DFT results

FeVO2(OH)2 (Fdd2) | DFT-HSE06 | calculated band gap 2.4 eV
GeSiO₄ (P4̄2₁m, tetragonal) | r2SCANh | calculated band gap 6.2 eV
Na₂AuP (Cmcm, orthorhombic) | DFT-r2SCAN | calculated band gap 0.5 eV
Sc2MgAl (Cmcm) | DFT-r2SCAN | calculated band gap 0.0 eV
CsCaYF₆ (F4̄3m, cubic) | DFT-r2SCAN | calculated band gap 8.0 eV
Na4SI2 (I4/mmm) | HSEsol | calculated band gap 3.8 eV
LiAgTe (F4̄3m, cubic) | DFT-HSE06 | calculated band gap 1.6 eV
anti-K2NiF4-type Ba₄As₂O | DD-r2SCANH with spin-orbit coupling | calculated band gap 1.4 eV
RbBiHf₂O₆ (R3, rhombohedral) | an optimally tuned hybrid with spin-orbit coupling | calculated band gap 5.2 eV
BaCaIrH₅ (P4/nmm, tetragonal) | DFT-HSE06 | calculated band gap 1.0 eV
Li3La3P4 (R-3m) | r2SCAN+rVV10 | calculated band gap 0.3 eV
Ag7Fe2O2Cl9 (I4/mmm) | DFT-r2SCAN | calculated band gap 0.0 eV
Rb₂AgBSe₄ (Cm, monoclinic) | DFT-HSE06 | calculated band gap 2.0 eV
ThNiPb (F4̄3m, cubic) | DFT-HSE06 | calculated band gap 0.5 eV
PdPtBr4 (R-3) | DFT-HSE06 | calculated band gap 2.0 eV
BaPbSiO3(SeO3) (P1) | an optimally tuned hybrid with spin-orbit coupling | calculated band gap 5.8 eV
LiMg2In (Fm-3m) | DFT-HSE06 | calculated band gap 0.0 eV
copper tungsten selenide (I4̄2m, tetragonal) | DFT-HSE06 | calculated band gap 2.0 eV
rock-salt lithium iodide | DFT-PBE | calculated band gap 4.2 eV; vs observed: band gap = 6.1 eV (rock salt, mostly low-temperature values)
CsBeTaO4 (F-43m) | DFT-HSE06 | calculated band gap 5.8 eV
HfIrSb (P6̄2m, hexagonal) | DFT-HSE06 | calculated band gap 0.0 eV
Rb₃TaS₄ (I4̄3m, cubic) | HSEsol | calculated band gap 3.5 eV
K₂BaSnTe₄ (I4̄2m, tetragonal) | DFT-HSE06 | calculated band gap 1.6 eV
GaAlO₃ (R3c, rhombohedral) | DFT-HSE06 | calculated band gap 5.9 eV; vs observed: GaAlO3 (alloy, R-3c): band gap = 6.45 eV (film, XPS energy-loss onset)